* Al5NiCo (010) (Cm), film thickness 5.6 Å: PBE E_vac − E_F 4.30 eV
* GeO2, (001) film, about 9 Å thick: optB88-vdW calculated direct gap E_g,dir 2.026 eV
* ordered InP0.5As0.5 (11-20) (R3m), film thickness 8.6 Å: PBE surface energy σ 0.49 J/m²
* LaBiO2I2 (P4mm), sheet, 3 layers: PBE+D3(BJ) (remark: doubtful) electron affinity χ 5.54 eV
* NbSTe (R3m), sheet, 1 layer: LDA density of states N(E) averaged over approximately E_F ± 0.2 eV 1.136 states/eV per atom
* ordered InTe0.5S0.5, 2D slab: HSE06 calculated E_g 2.07 eV
* ordered Ge2.5Si0.5C (R3m), Al-for-Si substitution, substitution level 1/4: PBEsol lattice parameter a 3.563 Å, c 36.53 Å, average of the 4 shortest interatomic distances from the doping site 2.356 Å, volume change per atom 0.015 %
* Ba3SrBiSb (Imm2): PBEsol mass per unit volume 5.536 g cm⁻³, mean nearest-neighbour (NN) spacing 3.520 Å, lattice parameter a 5.146 Å, unit-cell parameter b 5.216 Å, c 18.55 Å, mean interatomic distance between barium and its 5 nearest neighbouring atoms 3.675 Å
* NaAgTe (P4/nmm), neutral Na vacancy, 24-atom cell: PBEsol+D3(BJ) calculated widest band gap in the vicinity of the Fermi level 0.439 eV, calculated energy gap between occupied and unoccupied states 0.000 eV
* Mo2Ta2O11 (R-3m), 2D slab, 2L: PBE+D3(BJ) cleaving energy 0.48 J/m²
* Cr2WNbN2 (P4/nmm): PBE density of states N(E) averaged over approximately E_F ± 0.4 eV 0.445 states/eV per atom, modulus of rigidity (Hill average) 134.4 GPa, E_Hill 350.9 GPa, stiffness matrix element C11 549.3 GPa, stiffness matrix element C12 265.4 GPa, stiffness matrix element C13 146.5 GPa
* CuSbS2 (Pnma): PBE+D3(BJ) calculated E_g 0.60 eV; vs observed: band gap = 1.4 eV (powder, diffuse reflectance)
* PbTe (Fm-3m), (110) surface, 18.1 Å film: RPBE (remark: doubtful: it includes the strain energy of another functional's geometry) surface energy σ 0.20 J/m²
* ScLuGe2O7 (C2): PBE mass per unit volume 5.441 g cm⁻³, mean nearest-neighbour (NN) spacing 1.839 Å, lattice parameter a 6.753 Å, unit-cell parameter b 8.904 Å, c 4.957 Å, lattice parameter β (conventional cell) 102.3 deg
* CdAg2Li (110) (Fm-3m), film thickness 6.9 Å: PBE+D3(BJ) (remark: doubtful: it includes the strain energy of another functional's geometry) surface energy σ 1.21 J/m²
* PbFCl-type calcium hydride bromide, 2D slab, 1L: LDA ionization energy 6.87 eV
* orthorhombic MgSiN2 (Pna21), (010) surface, 16.2 Å film: LAK electron affinity χ 2.21 eV
* NaSnS2 (R-3m), (11-20) surface, 7.7 Å film: PBEsol surface energy σ 0.20 J/m²
* SrBaH3NO6 (P-6): PBE+D3(BJ) calculated E_g 2.90 eV
* AlSe (C2/m), sheet, 1 layer: r2SCAN+D3(BJ) cleaving energy 0.22 J/m²
* NiPdSi2 (Pmc21): PBEsol cell volume per atom 13.2 Å³ per atom
* ordered Ge0.5Si0.5S2 (I-4), As-for-S substitution, substitution level 1/20: PBEsol lattice parameter a 5.501 Å, c 8.948 Å, average of the 2 shortest interatomic distances from the doping site 2.396 Å, volume change per atom -0.035 %
* RuSi2 (Fm-3m): SevenNet-0 (machine-learned potential) cell volume per atom 15.3 Å³ per atom
* brucite-type H2FeO2, 2D slab, 1L: rev-vdW-DF2 (remark: doubtful) cleaving energy 0.53 J/m²
* GaInNAs (11-20) (R3m), film thickness 3.7 Å: PBE (remark: doubtful: the cell's symmetry or starting geometry may have kept it from a lower structure) ionization energy 5.19 eV
* ordered Cs0.5K0.5HF2 (I422): RPBE electron effective mass 0.57 m0
* ordered Hf0.5Zr0.5O2 (010) (Pc), film thickness 10.1 Å: PBEsol electron affinity χ 3.63 eV
* ordered InSb0.5As0.5 (I-42d): PET-MAD-S 1.6 (machine-learned potential) ΔH_f -0.04 eV atom⁻¹
* Sn4Cu3Au (C2/m): RPBE density of states N(E) averaged over approximately E_F ± 0.2 eV 0.311 states/eV per atom
* In8Se4TeS3, sheet: PBE mean nearest-neighbour (NN) spacing 2.633 Å, distance between the outermost atomic planes 5.688 Å, lattice parameter a 8.079 Å, mean interatomic distance between sulfur and its 3 nearest neighbouring atoms 2.569 Å, mean interatomic distance between tellurium and its 3 nearest neighbouring atoms 2.841 Å
* ordered In0.6Ga0.2Al0.2P (11-20) (R3m), film thickness 6.1 Å: PBEsol ionization energy 5.37 eV
* zinc blende gallium mononitride (110) (F-43m), film thickness 4.8 Å: PBE ionization energy 5.56 eV; vs observed: GaN (P63mc): ionisation energy = 7.5 eV (p-type; sum of electron affinity and band gap)